Simulation summary

ordered W0.5Mo0.5SeTe (P3m1, No. 156), -1.5% biaxial strain in the (0001) plane by r²SCAN+rVV10 (remark: doubtful: the k-points may have missed a band edge, or a crossing of bands) -> calculated bandgap 0.76 eV
alpha-gallium, -2.4% uniaxial strain along [010] by DFT (PBEsol) -> cell parameter a 4.542 angstrom, b-axis length 7.463 angstrom, unit cell dimension c 4.533 angstrom, crystallographic density D_x 6.029 g/cc, average distance from each atom to its closest neighbor 2.476 angstrom, minimum first-shell distance around Ga 2.476 angstrom; vs lab value: Ga (Cmce): a = 4.511, b = 7.645, c = 4.517 Å (diffraction, on the paper's own axes); unstrained Ga (complex, Cmce): density 5.91 g/cm³ (298 K)
CrZr2HfN4 (C2/m, No. 12) by DFT (PBEsol) -> net magnetization 0.12 μB/atom
ordered Cs0.5K0.5Cl (R-3m, No. 166), +1% biaxial strain in the (0001) plane by MS2 -> calculated bandgap 5.54 eV
Li2NaH3 (P-3m1, No. 164) by GW (G₀W₀@PBE) -> calculated bandgap 5.89 eV
nickel oxide, 2D slab by DFT (PBEsol) -> net magnetization 0.53 μB/atom
Co2Fe (C2/m, No. 12), +3% biaxial strain in the (001) plane by MEAM (force field) -> energy difference ΔE with respect to the unstrained lattice 8.889 meV per atom, average in-plane stress (σ_xx + σ_yy)/2 (tensile > 0) -2.110 GPa
Hf3ZrSe8, sheet, +6% uniaxial strain along a shortest lattice vector by DFT (PBE) -> valence band maximum below the vacuum level 5.61 eV